DFT results

r2SCAN meta-GGA predicts that VGa (Cmcm) (+0.75% biaxial strain in the (001) plane) has a volume per atom of 14.0 Å³/atom. PET-MAD-S 1.6 (machine-learned potential) gives K5CuO2Te (#123) a volume per atom of 28.5 Å³/atom. r2SCAN meta-GGA gives W2IrRh (#123) a volume per atom of 14.8 Å³/atom. DFT (PBEsol) gives PtCu3 (#166) a volume per atom of 12.5 Å³/atom. rev-vdW-DF2 gives S (#20) a volume per atom of 24.4 Å³/atom. Measurements on S (Fddd) find a volume of 26.15 Å³/atom (293 K, diffraction). MS-PBEl gives antifluorite Li2O (under uniaxial strain of +2.4% in the [110] direction) a volume per atom of 8.2 Å³/atom. In experiments on unstrained Li2O (Fm-3m), the volume is 8.26 Å³/atom (diffraction). DFT-LDA gives TiIrRuSn (#119) a volume per atom of 15.2 Å³/atom. HSE06 hybrid DFT predicts that TaNiSi (#216) has a volume per atom of 14.8 Å³/atom.